Calculated properties

In the lab, BaEr2ZnO5 (Pnma) shows a static permittivity of 16.3 (ceramic, at 9.9 GHz). At the BLYP level, BaEr2ZnO5 (space group Pnma) shows an ε_s of 24.

As measured, CdP4 (P21/c) has a = 5.27, b = 5.19, c = 7.66 Å (X-ray diffraction, on the paper's own axes). At the GGA-PBE level, CdP4 (space group P21/c, No. 14) shows a cell parameter a of 5.325 angstrom, a cell length b of 5.207 angstrom, a unit cell dimension c of 7.713 angstrom and a lattice angle β of 99.23 deg.

Measurements on La2Zr2O7 (Fd-3m) find a = 10.807 Å (polycrystal, X-ray diffraction). At the revTPSS level, pyrochlore-type La2Zr2O7 shows a cell parameter a of 10.812 angstrom.

Experimentally, CoS2 (Pa-3) has a saturation moment per atom of 0.3 μB (pyrite). According to B3LYP, cattierite (CoS2) has a net spin moment of 0.3 μB per atom.

As measured, Ba2YInSe5 (Cmc21) has a = 4.252, b = 18.74, c = 13.271 Å (153 K, diffraction, on the paper's own axes). According to r²SCAN+D3, Ba2YInSe5 (space group Cmc21, No. 36) has a cell parameter a of 4.267 angstrom, a cell length b of 18.824 angstrom and a unit cell dimension c of 13.332 angstrom.

When CaO (Fm-3m) is measured, the zone-centre TO phonon is 295 cm⁻¹. At the optB88-vdW level, rock salt CaO shows a zone-center transverse-optic mode frequency ω_TO of 279 1/cm.

At the r²SCAN+D4 level, EuRu4Sb12 (space group Im-3, No. 204) shows an average volume per atom of 24 Å³/atom.

According to MS2, NaLiHSiB3O8 (space group P21/c, No. 14) has a formation enthalpy of -2.4 eV atom⁻¹.

Experiment gives GaTe (C2/m) a band gap of 1.66 eV (monoclinic layered, photoluminescence). According to HSE06 with spin-orbit coupling, monoclinic GaTe (r2SCAN+rVV10 optimized structure) has a theoretical lowest direct bandgap of 1.64 eV.

Measurements on Pd(IO3)2 (Pbca) find a volume of 14.76 Å³/atom (293 K, diffraction). According to rev-vdW-DF2, Pd(IO3)2 (space group Pbca, No. 61) has an average volume per atom of 15 Å³/atom.

In experiments on LiH (Fm-3m), the bulk modulus is 32 GPa (polycrystal, 298 K, 7Li isotope, Voigt average of single-crystal constants, ultrasound). At the LDA level, B1 LiH shows a B_0 of 41 GPa.

In the lab, Pb7Bi4Se13 (C2/m) shows a = 13.991, b = 4.262, c = 23.432 Å (300 K, on the paper's own axes). According to r²SCANh, Pb7Bi4Se13 (space group C2/m, No. 12) has a cell parameter a of 14.163 angstrom, a cell length b of 4.248 angstrom, a unit cell dimension c of 23.872 angstrom and a lattice angle β of 96.79 deg.

At the G₀W₀@HSE06 level, scheelite CaWO4 (geometry optimized with r2SCAN) shows a theoretical lowest direct bandgap of 6.90 eV.

As measured, GeSe (Pnma) has a smallest direct gap of 1.15 eV (single crystal, room-temperature absorption). According to HSE06 with spin-orbit coupling, alpha-GeSe (space group Pnma) (on the r2SCAN+rVV10 structure) has a theoretical lowest direct bandgap of 1.33 eV.

In experiments on AuSn4 (phase not stated), the formation enthalpy is -9.25 kcal/mol (298.15 K). At the r²SCANh level, η-AuSn4 (space group Ccce) shows a formation enthalpy of 0.1 eV atom⁻¹.

In the lab, Bi2I4O13 (P212121) shows a volume of 15.62 Å³/atom (163 K, diffraction). According to revPBE, Bi2I4O13 (space group P212121, No. 19) has an average volume per atom of 19 Å³/atom.

In experiments on BiMnO3 (C2/c), the saturation moment per atom is 0.72 μB (monoclinic distorted perovskite, ceramic, 5 K, magnetometry). At the optB88-vdW level, monoclinic BiMnO3 (space group C2/c, No. 15) shows a net spin moment of 0.8 μB per atom.

According to revPBE+D3, Cu2MnAl Heusler alloy (space group Fm-3m) has a formation enthalpy of -0.1 eV atom⁻¹.

As measured, NaYbS2 (R-3m) has a volume of 21.68 Å³/atom (293 K, diffraction). According to rev-vdW-DF2, NaYbS2 (space group R-3m) has an average volume per atom of 22 Å³/atom.

At the HSE level, MgS (space group F-43m, No. 216) shows a theoretical band gap of 4.5 eV.

When NbMn2 (P63/mmc) is measured, the formation enthalpy is -45.04 kJ/mol (C14 Laves, MgZn2-type, 298 K, drop isoperibolic calorimetry in Ni bath). According to PET-OMat (a learned potential that was trained on PBE), at its own relaxed structure and not DFT's, NbMn2 (space group P63/mmc, No. 194) has a formation enthalpy of -0.1 eV atom⁻¹.

Measurements on Cr2O3 (R-3c) find a band gap of 3.3 eV (mostly optical). At the vdW-DF3-opt2 level, α-Cr2O3 shows a theoretical band gap of 1.5 eV.

When CuS (P63/mmc) is measured, a = 3.792, c = 16.34 Å (covellite). At the PBE+D3 level, covellite CuS shows a cell parameter a of 3.753 angstrom and a unit cell dimension c of 16.215 angstrom.

According to GGA-PBEsol, CdCl2-type NiI2 (space group R-3m, No. 166) (remark: of the electrons alone, at long wavelengths) has a refractive index n of 4.45 and a birefringence δ of 0.872.